DFT results

HSE predicts that CsClF$_{2}$ (P6$_{3}$/mmc, No. 194) has an atomic volume of 31.0 A^3/atom. r2SCAN+rVV10 predicts that RbAg$_{3}$Se$_{2}$ (C2/m, No. 12) has an atomic volume of 24.4 A^3/atom. In the lab, it shows a volume of 24.75 Å³/atom (diffraction).